* ordered Sn0.6Si0.1Ge0.3 (No. 6): PBEsol energy of mixing from Sn3Ge2 and Sn3Si2 in the Cm structure 2.113 meV/atom
* PtNiCu2 (Cm): PBEsol density of states within about 0.2 eV of the Fermi level 0.909 states/eV per atom, mean Fermi velocity 2.692 10⁵ m/s, largest spin moment on one atom 0.170 μB
* palladium, (111)-oriented film, slab thickness of about 11 Å: PBEsol lattice constant a 2.745 Å, mean distance to the nearest neighbour 2.732 Å, height between the outermost atoms 8.908 Å
* TaAsBr (No. 160), isolated sheet, 2 layers thick: PBE+D3(BJ) cleavage energy 0.65 J/m²
* TiP-type hafnium phosphide: r²SCAN+D3(BJ) formation energy -1.48 eV per atom
* TaCo3 (No. 166), (0001) slab, 4.1 Å thick film: PBEsol mean distance to the nearest neighbour 2.430 Å, distance between the film's outermost nuclei 1.991 Å, shortest distance between two atoms 2.430 Å
* thallium gallium diselenide (No. 140), (100) slab, 11.7 Å thick film: r2SCAN electron affinity 4.81 eV
* NbW3Te2S2Se4, isolated sheet: r2SCAN work function 5.36 eV
* Ti3NbAl2C2 (No. 156), (11-20) slab, 4.6 Å thick film: PBE work function 3.73 eV
* BiSbSeTe2 (No. 160), isolated sheet, number of layers: 1: LAK (remark: doubtful) ionization energy 5.21 eV
* MgO (F-43m), (110) surface, 4.9 Å film: HSE06@PBE calculated band gap 4.03 eV; vs experiment: bulk MgO (Fm-3m): band gap = 7.6 eV
* barium zirconium sulfide (No. 156), (11-20) slab, 6.7 Å thick film: HSE06@PBE calculated smallest direct gap 2.968 eV; vs experiment: bulk BaZrS3 (Pnma): band gap = 1.92 eV (single crystal, 295 K, band-to-band photoluminescence)
* ordered W0.5Mo0.5Te2 (No. 12), isolated sheet, number of layers: 1: rev-vdW-DF2 electron affinity 3.89 eV
* TiN (I4/mmm), C substituting for N, under +0.75% of biaxial strain in the (001) plane, 1 in 16: PET-MAD-S 1.6 (machine-learned potential) substitution energy 1.58 eV
* TiNbSi4 (Amm2), (010) surface, 5.3 Å film: PBE (remark: doubtful: it includes the strain energy of another functional's geometry) surface energy 1.96 J/m²
* KCO2 (No. 55): PBE volume 15.0 Å³ per atom; vs experiment: volume = 14.35 Å³/atom (diffraction)
* clinocervantite (antimony tetroxide), (001) slab, 3.9 Å thick film: revPBE work function 5.71 eV
* W2MoS6 (No. 8), isolated sheet, 2 layers thick: HSE06@PBE (remark: doubtful) ionization energy 5.45 eV
* HfSi3O8 (No. 3), neutral Si vacancy (site 1 of 3), 24-atom simulation cell: PBE calculated widest gap near the Fermi level 4.999 eV, calculated gap between filled and empty levels 0.000 eV
* orthorhombic tridymite (silica) (No. 20), (110) slab, 13.2 Å thick film: LDA electron affinity 5.38 eV; vs experiment: SiO2 (amorphous): electron affinity = 0.9 eV (298 K)
* C15 HfZn2 (No. 227): rev-vdW-DF2 density of states within about 0.4 eV of the Fermi level 0.913 states/eV per atom
* LiMnAs (No. 129), neutral Mn vacancy, 24-atom simulation cell: PBEsol density of states within about 0.4 eV of the Fermi level 0.506 states/eV per atom, spin polarisation near the Fermi level 12.67 %, net spin moment of the cell 10.58 μB, largest spin moment on one atom 2.065 μB
* epsilon-indium sulfide, (0001) slab, 11.7 Å thick film: PBEsol electron affinity 5.93 eV
* marcasite-type iron diphosphide (No. 58): PET-OMat-S (machine-learned potential) volume 12.7 Å³ per atom
* TiSiC2 (No. 186), (11-20) slab, 8.1 Å thick film: PBE electron affinity 3.62 eV
* Al4SbPAs2 (No. 6), neutral P vacancy, 32-site supercell, all Δμ = 0 relative to the elemental phases: LAK (remark: doubtful: it includes the strain energy of another functional's geometry) formation energy 4.74 eV
* LaZnSbO, (100)-oriented film, roughly 8 angstroms thick, using the ordered phase's crystallographic axes, outermost antimony atoms replaced by bismuth: WC calculated band gap 0.24 eV
* antifluorite dirhodium phosphide, neutral Rh-on-P antisite defect, in the rhodium-rich limit, using a cell of 24 atoms: PET-MAD-S 1.6 (machine-learned potential) formation energy 2.57 eV
* antimony phosphate (No. 11), isolated sheet, 2 layers thick: PBE+D3(BJ) (remark: doubtful) electron effective mass 6.13 electron masses
* NbMoSe2S2 (No. 156), neutral Se-on-Mo antisite defect, 24-site supercell, all Δμ = 0 relative to the elemental phases: SCAN (remark: doubtful: it includes the strain energy of another functional's geometry) formation energy 5.43 eV
* TaVN2 (No. 174): r2SCAN (remark: doubtful: it includes the strain energy of another functional's geometry) formation energy -1.29 eV per atom
* ordered Hf0.2Zr0.8 (No. 187), neutral Hf vacancy, in the hafnium-rich limit, using a cell of 40 atoms: WC (remark: doubtful: it includes the strain energy of another functional's geometry) formation energy 2.73 eV